Simulation summary

According to PBEsol, MgCu4Sn (F-43m) (+2% uniaxial strain along [110], other dimensions held) has a density of states N(E) averaged over approximately EF ± 0.2 eV of 0.154 states/eV per atom, a strain-induced change in total energy of 3.211 meV per atom and a uniaxial stress σ (positive in tension) of 3.839 GPa.
According to optB88-vdW, HfNCl (R-3m) has a min. optical phonon freq. at Γ (imag. as negative) of 105.1 cm⁻¹.
At the LAK level, Hf2Y (R-3m) shows a density of states N(E) averaged over approximately EF ± 0.2 eV of 0.910 states/eV per atom and an average band velocity magnitude at EF of 3.268 10⁵ m/s.
According to GW (G₀W₀@PBE), CuAu-ordered GaAs0.5P0.5 (ε_biax = +2% in the (001) plane) has a computed Eg of 0.97 eV. In experiments on unstrained GaAs0.5P0.5 (alloy, F-43m), the band gap is 2.0 eV (300 K).
According to r2SCAN, Ag2CoInF7 (Imma) has a total magnetic moment per atom of 0.27 Bohr magnetons per atom.
At the PBE level, ordered Hf0.25Zr0.25Ti0.5W2 (P3m1) (ε_biax = -1.2% in the (0001) plane) shows a V/N of 17.8 Å3/atom.
At the HSE06@PBE level, elpasolite CLYC shows a computed minimum direct energy gap of 6.537 eV. When it is measured, the band gap is 7.5 eV (estimate from optical spectroscopy).
At the PBE level, CsW2N6 (Fd-3m) (at 5 GPa) shows a density of states N(E) averaged over approximately EF ± 0.4 eV of 0.973 states/eV per atom.
According to LDA, ordered In0.6Ga0.2Al0.2P (R3m) has a me* of 0.11 m_0.
According to PBE+D3(BJ), Mg2AsCl (R3m) (remark: without LO-TO splitting) has a maximum zone-center phonon frequency (no LO-TO splitting) of 326 cm⁻¹.
At the PBEsol level, In3GaPAs3 (R3m) (-3% uniaxial strain along [11-20]) shows a computed Eg of 0.00 eV.
According to PBE, TiTaC2 (R-3m) (remark: doubtful: it includes the strain energy of another functional's geometry) has a formation energy from the elements of -0.82 eV atom⁻¹.
According to GW (G₀W₀@PBE), rock-salt lead selenide (ε_biax = +1.6% in the (001) plane) has a computed Eg of 0.84 eV. As measured, unstrained PbSe (cubic, Fm-3m) has a band gap of 0.27 eV (300 K).
At the rev-vdW-DF2 level, VPtTe4 (P2/m) (at 2 GPa) shows a total magnetic moment per atom of 0.26 Bohr magnetons per atom.
At the PBEsol level, Fe3Co4Ni5 (P2/m) shows a total magnetic moment per atom of 1.43 Bohr magnetons per atom.
According to PBE, a free-standing 2D crystal of Sn3S2Se4 has a lattice constant a of 3.809 angstrom, a lattice parameter b of 19.76 angstrom, a mean NN distance of 2.666 angstrom and a thickness d from the bottommost to the topmost atom of 3.256 angstrom.
At the LDA level, L10 NiFe (P4/mmm) shows a total magnetic moment per atom of 1.46 Bohr magnetons per atom. Measurements on Fe0.5Ni0.5 (alloy, Fm-3m) find a saturation moment per atom of 1.69 μB (experimental value quoted from Swartzendruber et al.).
At the LDA level, In3GaSe4 (P3m1) (+1% uniaxial strain along [0001]) shows a me* of 0.07 m_0.
At the PBE+D3(BJ) level, ordered In0.75Ga0.25Te0.25Se0.75 (P3m1) (uniaxial strain ε = +1% along [11-20]) shows an average Poisson strain of -0.282 %.
At the LDA level, indium fluoride (Pm-3m) (ε_biax = -2.4% in the (001) plane) shows a strain-induced change in total energy of 18.88 meV per atom and an average in-plane normal stress (+ tensile, − compressive) of -7.685 GPa.
At the PBEsol level, RuCo2Al (Fm-3m) shows a lattice constant a of 5.772 angstrom, a ρ of 8.492 g/cc and a mean NN distance of 2.500 angstrom.
According to PBE, ordered Sn0.25Ge0.5Si0.25O2 (Cmm2) (ε_biax = -1% in the (001) plane) has a lattice constant a of 6.247 angstrom, a lattice parameter b of 6.370 angstrom, a lattice parameter c of 5.938 angstrom, a ρ of 5.904 g/cc, a mean NN distance of 1.860 angstrom and a d_min(O–first shell) of 1.809 angstrom.
According to PBE, ordered MgSn0.5Si0.5O3 (R3) (remark: without LO-TO splitting) has a maximum zone-center phonon frequency (no LO-TO splitting) of 675 cm⁻¹.
According to LAK, ordered Zr0.5Ti0.5O2 (Cmmm) (uniaxial strain ε = +2% along [100]) has a strain-induced change in total energy of 4.719 meV per atom and a uniaxial stress σ (positive in tension) of 7.105 GPa.
At the HSE06@PBE level, ordered Sn0.25Ge0.25Si0.5O2 (P321) (P321 ordering, 0% unlike pairs) shows a computed Eg of 4.14 eV.
At the PBEsol level, ordered Ba0.5Ca0.5Si2 (P2/m) (uniaxial strain ε = +1% along [010]) shows a computed Eg of 0.00 eV.
According to PBEsol, HfTiGe2O8 (Pm) (+2.4% uniaxial strain along [010]) has a V/N of 17.0 Å3/atom.
At the GLLB-SC level, ordered Sn0.5Si0.5O2 (P21) (at 7.5 GPa) shows a computed minimum direct energy gap of 5.245 eV.
At the PBEsol level, CdMnS2 (Cm) (+2.4% strain along the [100] axis, no transverse cell relaxation) shows a largest atomic spin magnetic moment of 4.286 Bohr magnetons, a strain-induced change in total energy of 3.311 meV per atom and a uniaxial stress σ (positive in tension) of 2.037 GPa.
At the LAK level, VFeCoGe (F-43m) (-1.5% uniaxial strain along [111]) (remark: doubtful) shows a density of states N(E) averaged over approximately EF ± 0.2 eV of 0.315 states/eV per atom, an average band velocity magnitude at EF of 2.237 10⁵ m/s, a spin polarisation of the electronic states near the Fermi level of 31.19 % and a largest atomic spin magnetic moment of 1.483 Bohr magnetons.
At the PBE+D3(BJ) level, W2V2S3Se5 (Pm) (on the lattice of W2Mo2S3Se5) (remark: doubtful) shows a density of states N(E) averaged over approximately EF ± 0.4 eV of 0.496 states/eV per atom.
According to PBE, ordered Sr0.5Ca0.5ReBi2 (P4mm) has a ρ of 10.21 g/cc, a mean NN distance of 3.014 angstrom, a lattice constant a of 4.437 angstrom and a mean distance d_avg of the 4 nearest atoms from the Re site of 2.803 angstrom.